First-principles data

orthorhombic BaZn2O3 [Cmc2_1], (010) face by DFT (r2SCAN) -> ionization potential 4.7 eV
monoclinic SrSeO3 (strontium selenite) [P2_1/m] by hybrid DFT (HSE06) -> volume per atom 16 Å³/atom; vs observed: volume = 15.29 Å³/atom (295 K, diffraction)
tetragonal CoNi8 [I4/mmm], (411) face by r2SCAN+rVV10 -> workfunction 4.8 eV
Sr3Ga2O6 [C2/m] by DFT (r2SCAN) -> net spin moment 0.0 μ_B/atom
cubic Mo6GaGe [Pm-3] by DFT (r2SCAN) -> formation enthalpy -0.2 eV/atom
cation-ordered wurtzite Zn3WN4 by DD-r2SCANH with spin-orbit coupling -> calculated band gap 4.2 eV; vs observed: band gap = 4.0 eV (powder, diffuse reflectance)
PrY31Ag32 [Im-3m] by DFT (r2SCAN) -> formation enthalpy -0.3 eV/atom
tetragonal CuGa7As6Te2 [P-4m2] by hybrid DFT (HSE06) -> calculated band gap 0.8 eV